Task: estimate the GFN1-xTB (tight binding) result for Al5GaAsP5 in Pmm2.
Answer: isotropic shear modulus μ (Hill approximation) 36.15 GPa, Young's modulus E in the Hill approximation 92.37 GPa, max. Γ phonon freq. (computed cell) 413.6 cm⁻¹ and formation energy referenced to the Pmm2 phases of GaAl5As6 and GaAl5P6 -15.54 meV per atom

Task: estimate the PET-OMat-S (machine-learned potential) result for the Sn4Ni3(001) surface in C2/m (slab thickness = 14.9 Å).
Answer: surface energy γ 0.84 J m-2

Task: estimate the PBEsol result for a neutral Pt vacancy (site 1 of 3) in TiPt3Si4 in Pm (32-atom cell, from the pure elements).
Answer: ΔEf 2.08 eV

Task: estimate the PBEsol result for ZrPtGe in F-43m.
Answer: atomic volume 19.2 Å³/atom
Experimentally, ZrPtGe (Pnma) has a volume of 16.91 Å³/atom (295 K, diffraction).

Q: What does SevenNet-l3i5 (machine-learned potential) give for a neutral oxygen monovacancy (V_O) (site 5 of 6) in ordered Ta1.5Nb0.5O5 in Amm2 (28-atom supercell, referenced to the pure elements)?
A: The ΔEf is 6.22 eV.

Q: What does PET-MAD-S 1.6 (machine-learned potential) give for Ga3YSc6N10 in Amm2?
A: The formation energy is -1.52 eV atom⁻¹.

Task: estimate the PBE0@PBE result for the ordered Ba0.5Ca0.5F2(11-20) surface in R-3m (slab thickness = 4.1 Å).
Answer: ionization potential 9.04 eV

Q: What does PBE0@PBE give for a freestanding sheet of SnSSe in C2/m (3-layer slab)?
A: The electron affinity is 4.72 eV.

Q: What does r2SCAN give for the NiSbS(001) surface in P213 (slab thickness = 6.0 Å)?
A: The work function φ is 4.66 eV.

Task: estimate the PBEsol result for the ordered NbAs0.5P0.5(010) surface in Imm2 (slab thickness = 3.4 Å).
Answer: mean nearest-neighbor separation 2.429 Å, slab thickness between the outermost nuclei 4.778 Å and shortest interatomic distance 2.394 Å

Task: estimate the r2SCAN result for the (100) surface of SnO2 in P42/nmc (14.4 Å film) (remark: doubtful: it includes the strain energy of another functional's geometry).
Answer: surface energy γ 1.18 J m-2

Task: estimate the PBEsol result for the (001) surface of CaBi2 in Cmcm (9.0 Å film).
Answer: surface energy γ 0.58 J m-2

Task: estimate the rev-vdW-DF2 result for a freestanding sheet of MnP2SnS6 in C2 (1-layer).
Answer: electron affinity 4.58 eV

Task: estimate the r2SCAN result for PtAg in P4/mmm (remark: doubtful).
Answer: density of electronic states g(E) within roughly 0.4 eV on either side of the Fermi level 0.563 states/eV per atom

Task: estimate the LDA result for Zn5S4Te in I-4m2 (remark: doubtful: it includes the strain energy of another functional's geometry).
Answer: formation energy -0.79 eV atom⁻¹

Task: estimate the WC result for a freestanding sheet of ReMoS4 in Cm (1-layer).
Answer: density of electronic states g(E) within roughly 0.2 eV on either side of the Fermi level 0.501 states/eV per atom

Task: estimate the PBEsol result for MoVC2 in R-3m.
Answer: formation energy -0.25 eV atom⁻¹

Task: estimate the LDA result for the (100) surface of TaW2Mo2 in C2/m (19.4 Å film).
Answer: work function φ 4.15 eV

Q: What does LDA give for a freestanding sheet of SnHfSe3Te in Cm (2-layer slab)?
A: The density of electronic states g(E) within roughly 0.2 eV on either side of the Fermi level is 0.228 states/eV per atom.

Q: What does PBEsol give for a neutral native oxygen interstitial (O_i) in ordered Mg0.2Zn0.8O in I-4 (periodic cell with 30 atoms)?
A: The greatest distance moved by any host atom is 0.821 Å.

Task: estimate the PET-OMat-S (machine-learned potential) result for a neutral Ba vacancy in BaTiO3 in Cmm2 (under +2.4% of biaxial strain in the (110) plane, 30-atom cell, from the pure elements).
Answer: ΔEf 8.13 eV

Q: What does PBE give for the FeSi-type RuSi(001) surface in P213 (slab thickness = 16.6 Å)?
A: The work function φ is 4.69 eV.

Q: What does PBE0@PBE give for the Zn2MgSeTe2(100) surface in Imm2 (slab thickness = 6.4 Å)?
A: The calculated E_gap is 3.25 eV.

Task: estimate the HSE06@PBE result for the HfCs2S3(010) surface in P21/m (slab thickness = 7.7 Å).
Answer: electron affinity 1.36 eV

Q: What does vdW-DF-cx give for CuSnO2 in P4mm?
A: The formation energy is -0.90 eV atom⁻¹.

Q: What does PBE give for a neutral Y vacancy in ScYO3 in C2/m (30-atom cell, from the pure elements) (remark: doubtful: it includes the strain energy of another functional's geometry)?
A: The ΔEf is 12.53 eV.

Task: estimate the PBEsol+U result for Mn substituting for Fe in FeNbO4 in F222 (1 in 8).
Answer: total magnetization of the cell 1 μ_B and max. atomic spin moment ms 4.099 μ_B

Task: estimate the HSE06+D3(BJ) result for B3 AgBr.
Answer: calculated E_gap 2.43 eV
In the lab, AgBr (Fm-3m) shows a band gap of 2.6 eV.

Task: estimate the PBEsol result for a (0001) film of Ru (about 9 Å thick).
Answer: density of electronic states g(E) within roughly 0.2 eV on either side of the Fermi level 1.217 states/eV per atom

Q: What does MACE-MPA-0 (machine-learned potential) give for InAlMg2P2O10 in P21?
A: The formation energy is -2.61 eV atom⁻¹.

Q: What does PBE0@PBE give for ordered In0.5Ga0.5S in R3m?
A: The calculated Eg^dir is 2.251 eV.

Q: What does PBE give for the (010) surface of Sr2HfO4 in Pbam (15.5 Å film)?
A: The surface energy γ is 1.08 J m-2.